compound	space group	case	functional	volume [Å³/atom]	experiment
C4H10N4O2	P-1	pressure: 2 GPa	rVV10	7.5	C4H10N4O2 (P-1) at ambient pressure: volume = 8.77 Å³/atom (295 K, diffraction)
CsRbK4Br6	C2/m	-	DFT-HSE06	39.9	-
CuNiAl12	R-3	-	PET-MAD-S 1.6 (machine-learned potential)	14.9	-
La2Ni4AuSi3	P-4m2	-	DFT-r2SCAN	16.7	-
Zn4SeTe3	Cmmm	-	DFT-PBEsol	21.6	-
n = 2 Ruddlesden–Popper Sr3Ti2O7	-	(110) in-plane biaxial strain of -1.5%	DFT-r2SCAN	12.7	unstrained Sr3Ti2O7 (I4/mmm): volume = 12.92 Å³/atom (diffraction)
Se	R-3m	pressure: 8 GPa	SCAN+rVV10	21.4	Se (P21/c) at ambient pressure: volume = 29.25 Å³/atom (150 K, diffraction)
CGa4Cl6O	R3m	pressure: 1 GPa	vdW-DF3-opt2	23.7	-